As measured, KCdSb (P4/nmm) has a = 4.778, c = 8.277 Å (tetragonal, powder XRD). r2SCAN predicts that KCdSb (P4/nmm) has a cell length a of 4.821 Å and a lattice parameter c of 8.302 Å.
HSE06@PBE predicts that a neutral aluminum antisite on the indium site in rhombohedral InGa2AlO6 (R3) (supercell of 40 atoms) has a calculated largest spacing between adjacent energy levels near the Fermi level of 4.336 eV and a calculated ε(lowest unoccupied) − ε(highest occupied) of 4.336 eV.
In the lab, bulk GeO2 (hexagonal, quartz type, P3121) shows a band gap of 6.6 eV. PBE predicts that the (0001) face of quartz-type GeO2 (d_slab = 5.6 Å) has a calculated Eg^dir of 2.273 eV.
PET-OMat-S (machine-learned potential) predicts that selenium substituting for antimony (site 2 of 2) in rhombohedral Ga2AsSb (R3m) (1 out of 8) has a substitutional energy of -0.55 eV.